| compound | symmetry | system | theory | remark | highest-frequency Γ mode without LO–TO splitting [cm-1] | measured |
|---|---|---|---|---|---|---|
| Cs₂AlF₅ (dicesium pentafluoroaluminate) | P4/mmm | - | PBEsol+D3(BJ) | without LO-TO splitting | 622 | - |
| orthorhombic diantimony triselenide | - | +1% uniaxial strain along [001] | MACE-MPA-0+D3(BJ) (machine-learned potential) | without LO-TO splitting | 203 | Sb2Se3 (Pnma): highest zone-centre phonon = 213 cm⁻¹ (at 300 K, by Raman spectroscopy, on a single crystal) |
| Ge₃Si | Pmma | -1.5% biaxial strain in the (010) plane | Tersoff (force field) | without LO-TO splitting | 449 | - |
| CaMgSi3 | Pmn21 | - | PET-MAD-S 1.6 (machine-learned potential) | without LO-TO splitting | 451 | - |
| CeMgSn | I4/mmm | - | HSE06 | doubtful; without LO-TO splitting | 224 | - |
| Ba₃MoO₆ | C2/m | - | PBEsol | without LO-TO splitting | 747 | - |
| AlCoNbNi | F4̄3m | +1% uniaxial strain along [111] | PBEsol | without LO-TO splitting | 318 | - |
| CsPbBr₃ (caesium lead bromide) | I4/mcm | +1.6% biaxial strain in the (110) plane | r2SCAN | without LO-TO splitting | 152 | - |
| AuCsMnTe₂ | Cmme | - | r2SCAN | not the ground state; without LO-TO splitting | 203 | - |
| AlGaSe₂ | Pnma | - | PBEsol | without LO-TO splitting | 406 | - |
| Rh3Sn | Pm-3m | - | SevenNet-0 (machine-learned potential) | without LO-TO splitting | 168 | - |
| CrMoPd₈ | P4/m | on the lattice of CrMoNi8 | PET-OMat-S (machine-learned potential) | without LO-TO splitting | 390 | - |
| LiTiRhPb | F-43m | - | PBEsol | without LO-TO splitting | 387 | - |
| MgTe | Fm-3m | at 2 GPa | PBEsol | without LO-TO splitting | 176 | MgTe (phase not stated) at ambient pressure: zone-centre TO phonon = 235 cm⁻¹ (300 K, Raman spectroscopy) |
| GeNi₂Sc₂ | Immm | - | HSE06 | without LO-TO splitting | 271 | - |
| half-Heusler GeHfPt | F4̄3m | +1.2% uniaxial strain along [001] | PBEsol | without LO-TO splitting | 184 | - |
| Br₆GeLi₂Sn | R3 | - | PBEsol | without LO-TO splitting | 261 | - |
| Ga₂In₃P₄Sb | Cm | +1.5% shear strain between [100] and [010] | PBEsol | without LO-TO splitting | 353 | - |
| Mo₃S₅Te | P3m1 | - | GFN1-xTB (tight binding) | doubtful: it relaxed to a cell whose proportions differ from the given one's by over 8%; without LO-TO splitting | 365 | - |
| Si₄Sn | C2/m | - | r2SCAN | without LO-TO splitting | 495 | - |
| Ba₂BiI | R3̄m | - | r2SCAN | without LO-TO splitting | 103 | - |
| BaCaGa₂Zn₂ | P3̄m1 | - | PET-OMat-S (machine-learned potential) | without LO-TO splitting | 202 | - |
| Cd3Zn2Se2Te3 | Imm2 | +2% biaxial strain in the (010) plane | r2SCAN | without LO-TO splitting | 193 | - |
| HgSe₂Te₂Zn₃ | P3m1 | +1.5% uniaxial strain along [11-20] | N12 | without LO-TO splitting | 218 | - |